HSE06 predicts that TiNiSi4 [R-3m] has a lowest optical phonon at the zone centre (negative if imaginary) of 154.6 cm⁻¹. SevenNet-l3i5 (machine-learned potential) gives rhombohedral Ba3 La4 Se9 [R3, #146] a lowest optical phonon at the zone centre (negative if imaginary) of 41.63 cm⁻¹. rev-vdW-DF2 predicts that rhombohedral magnesium telluride (MgTe) [R-3m, #166] ((0001) biaxial strain, ε∥ = +1%, ε⊥ = 0) has a lowest optical phonon at the zone centre (negative if imaginary) of 59.27 cm⁻¹. vdW-DF2 gives LuNi [Pm-3m] a density of states within about 0.2 eV of the Fermi level of 0.681 states/eV per atom, a mean Fermi velocity of 6.284 10⁵ m/s, a Drude plasma energy (mean over directions) of 6.121 eV and a resistivity times mean free path, ρλ (mean over directions) of 8.341 10⁻¹⁶ Ω m². PBEsol+DMFT gives orthorhombic Hf1 Ta1 V1 [Imma, #74] a largest lasting moment of a d shell in the paramagnet of 0.636 μB, a largest instantaneous moment of a d shell of 1.975 μB and a mass enhancement of the quasiparticles of 1.283. PET-OMAD-S (machine-learned potential) predicts that trigonal Al2 As6 B1 Ga3 [P3m1, #156] ((0001) biaxial strain, ε∥ = +1.6%, ε⊥ = 0) has an energy relative to the unstrained cell of 5.644 meV/atom and a mean in-plane stress, positive in tension of 2.567 GPa. SCAN+rVV10 gives monoclinic In2 P1 Sb1 [Cm, #8] a volume of 29.5 Å³/atom. PBEsol gives L12 MnPt3 (+2% isotropic strain within the (111) plane) a volume of 14.9 Å³/atom. When unstrained MnPt3 (Pm-3m) is measured, the volume is 14.83 Å³/atom (diffraction). r²SCAN gives Cu10SnGe [C2/m] a formation energy of 0.04 eV/atom. HISS predicts that tetragonal Au1 Hf2 Rh1 [P4/mmm, #123] (lattice fixed to that of Hf2RhZn) has a density of states within about 0.2 eV of the Fermi level of 0.645 states/eV per atom and a mean Fermi velocity of 6.121 10⁵ m/s. SevenNet-l3i5 (machine-learned potential) gives orthorhombic Cu1 Ir1 Mo1 W1 [Pmmm, #47] a bulk modulus of 290 GPa. rev-vdW-DF2 predicts that tetragonal Ru1 Ta2 Ti2 [I4/mmm, #139] (remark: doubtful: it includes the strain energy of another functional's geometry) has a formation energy of -0.26 eV/atom. HSE06 predicts that trigonal Cs1 Ir1 Se2 [P-3m1, #164] (lattice fixed to that of CsIrS2) has a lowest optical phonon at the zone centre (negative if imaginary) of 69.97 cm⁻¹. HSE06+D3(BJ) gives SrCdAsI [R-3m] (-2% biaxial strain in the (0001) plane) (remark: without LO-TO splitting) a highest zone-center phonon of 198 cm-1. HSE06 predicts that CrZnAl2 [I-4m2] has a Poisson's ratio (Hill average) of 0.211, a longitudinal speed of sound in a polycrystal of 7.104 km/s, a transverse speed of sound in a polycrystal of 4.298 km/s and an elastic Debye temperature of 594.9 K. PBEsol gives rhombohedral Al1 H1 K1 Sb1 [R3m, #160] ((0001) biaxial strain, ε∥ = +2%, ε⊥ = 0) a calculated band gap of 1.70 eV. HSE06 gives BaAu2Sn [R-3m] a calculated band gap of 0.00 eV. HSE06 gives CdInGaSnAs4 [I-4] a calculated band gap of 0.47 eV. PBEsol gives trigonal Ag2 Cu2 La1 Mg1 [P-3m1, #164] a formation energy of -0.13 eV/atom. r²SCAN gives rhombohedral Ca3 S8 Sn1 Sr3 [R-3m, #166] (+3% [11-20] uniaxial strain) a lowest optical phonon at the zone centre (negative if imaginary) of 75.36 cm⁻¹, a mean electronic relative permittivity of 4.484 and a long-wavelength refractive index (mean over directions) of 2.118. HSE06 gives orthorhombic Pd2 Ti3 W1 [Cmmm, #65] (at a pressure of 1.5 GPa) (remark: without LO-TO splitting) a highest zone-center phonon of 271 cm-1. PBEsol predicts that orthorhombic As1 P1 Sn1 Zn1 [I2_12_12_1, #24] has a lowest optical phonon at the zone centre (negative if imaginary) of 68.29 cm⁻¹, a mean lattice thermal conductivity at 300 K of 21.58 W/(m K) and a mean lattice thermal conductivity at 300 K with a single isotope of each element of 22.32 W/(m K). As measured, As1 P1 Sn1 Zn1 (alloy, I-42d) has a thermal conductivity of 2.3 W/(m K) (300 K, flash thermal diffusivity). HSE06 gives tetragonal Co1 La1 Ni1 P2 [I-4m2, #119] (+2% isotropic strain within the (001) plane) a magnetic moment of 0.43 μB/atom. HSE06 gives tetragonal Mg3 Y1 Zn4 [P4/mmm, #123] a calculated band gap of 0.00 eV.